Simulation summary

B3ON2F (Cc)
functional: hybrid DFT (HSE06)
calculated minimum direct energy gap: 6.16 eV

GaKTe2 (C2/c)
functional: hybrid DFT (HSE06)
calculated minimum direct energy gap: 2.12 eV
calculated energy gap including spin-orbit interaction: 1.90 eV

SnAl2MgN4 (Pmn21)
functional: hybrid DFT (HSE06)
calculated minimum direct energy gap: 3.61 eV

TiLi4O4 (Cmcm)
functional: hybrid DFT (HSE06)
calculated minimum direct energy gap: 6.62 eV
theoretical density: 2.61 g cm⁻³
energy above the lowest-energy combination of other phases: -13 meV per atom

SnMgK2O4 (Pca21)
functional: hybrid DFT (HSE06)
calculated minimum direct energy gap: 4.42 eV
theoretical density: 3.46 g cm⁻³
energy above the lowest-energy combination of other phases: 32 meV per atom

In2CdGeN4 (I-42m)
functional: hybrid DFT (HSE06)
calculated minimum direct energy gap: 1.15 eV
calculated energy gap including spin-orbit interaction: 1.16 eV

CdS (C2/m)
functional: hybrid DFT (HSE06)
calculated minimum direct energy gap: 2.27 eV
measured: CdS (P63mc): band gap = 2.58 eV (at 1.3 K)

Ca2B2S5 (C2/c)
functional: hybrid DFT (HSE06)
calculated minimum direct energy gap: 3.73 eV
theoretical density: 2.55 g cm⁻³
energy above the lowest-energy combination of other phases: 39 meV per atom

Ga2Zn2SrN4 (P4/m)
functional: hybrid DFT (HSE06)
calculated minimum direct energy gap: 2.30 eV
calculated energy gap including spin-orbit interaction: 2.30 eV

RhKP2O7 (P21/c)
functional: hybrid DFT (HSE06)
calculated minimum direct energy gap: 3.74 eV

zeta-V2O5 (C2/m)
functional: r2SCANh
calculated minimum direct energy gap: 2.99 eV
theoretical density: 3.49 g cm⁻³
measured: V2O5 (Pmmn): smallest direct gap = 2.3 eV (powder, diffuse reflectance); V2O5 (rhombic, Pmmn): density = 3.357 g/cm³ (291 K)

ScNa3Cl6 (P63/mcm)
functional: hybrid DFT (HSE06)
calculated minimum direct energy gap: 4.91 eV

Zn4AsS2Cl (I-4)
functional: hybrid DFT (HSE06)
calculated minimum direct energy gap: 2.60 eV
calculated energy gap including spin-orbit interaction: 2.54 eV
theoretical density: 4.15 g cm⁻³
energy above the lowest-energy combination of other phases: 31 meV per atom

SrLaAgHgO4 (P2/m)
functional: hybrid DFT (HSE06)
calculated minimum direct energy gap: 3.62 eV
calculated energy gap including spin-orbit interaction: 3.44 eV

Ga(NH2)F2 (Cc)
functional: hybrid DFT (HSE06)
calculated minimum direct energy gap: 6.01 eV

Pb2SnO4 (P42/mbc)
functional: hybrid DFT (HSE06)
calculated minimum direct energy gap: 3.31 eV

HgAg2SiO4 (Fmm2)
functional: hybrid DFT (HSE06)
calculated minimum direct energy gap: 1.43 eV
calculated energy gap including spin-orbit interaction: 0.99 eV
theoretical density: 7.22 g cm⁻³
energy above the lowest-energy combination of other phases: 64 meV per atom

Lu2BaS4 (Pnma)
functional: hybrid DFT (HSE06)
calculated minimum direct energy gap: 2.59 eV
calculated energy gap including spin-orbit interaction: 2.56 eV

Sn2InNaSe2S4 (C2/m)
functional: hybrid DFT (HSE06)
calculated minimum direct energy gap: 2.18 eV

SbO5P (C2/c)
functional: hybrid DFT (HSE06)
calculated minimum direct energy gap: 4.84 eV
calculated energy gap including spin-orbit interaction: 4.84 eV

ScCu2YTeSe3 (P63mc)
functional: hybrid DFT (HSE06)
calculated minimum direct energy gap: 1.89 eV
calculated energy gap including spin-orbit interaction: 1.11 eV
theoretical density: 5.46 g cm⁻³
energy above the lowest-energy combination of other phases: 32 meV per atom

Sn3Pb2CuNi4Zr3Sc2Li (I-4m2)
functional: r2SCAN+rVV10
calculated minimum direct energy gap: 0.35 eV

TlF3·H2O (Cm)
functional: hybrid DFT (HSE06)
calculated minimum direct energy gap: 4.50 eV

Ta3BiO9 (P21/m)
functional: hybrid DFT (HSE06)
calculated minimum direct energy gap: 4.29 eV
calculated energy gap including spin-orbit interaction: 4.04 eV

rhombohedral TaBiBa2O6
functional: hybrid DFT (HSE06)
calculated minimum direct energy gap: 3.62 eV
calculated energy gap including spin-orbit interaction: 2.97 eV
measured: TaBiBa2O6 (R-3): band gap = 3.2 eV (film, 40 nm, optical absorption)

Ir2ScNa3Te6 (C2/m)
functional: hybrid DFT (HSE06)
calculated minimum direct energy gap: 1.44 eV
calculated energy gap including spin-orbit interaction: 0.95 eV

Bi8Pb9Te9 (Amm2), non-spin-polarized
functional: r2SCAN+rVV10
calculated minimum direct energy gap: 0.12 eV

CaBeSi2S6 (P1)
functional: hybrid DFT (HSE06)
calculated minimum direct energy gap: 3.92 eV

double perovskite WMgBa2O6
functional: hybrid DFT (HSE06)
calculated minimum direct energy gap: 4.39 eV

Lu8Ca3SrO16 (Pm)
functional: hybrid DFT (HSE06)
calculated minimum direct energy gap: 5.34 eV

Al2BaTe4 (I422)
functional: hybrid DFT (HSE06)
calculated minimum direct energy gap: 2.46 eV

wurtzite-stannite ZnCu2SiSe4
functional: hybrid DFT (HSE06)
calculated minimum direct energy gap: 1.68 eV
measured: smallest direct gap = 2.35 eV (wurtz-stannite, 300 K)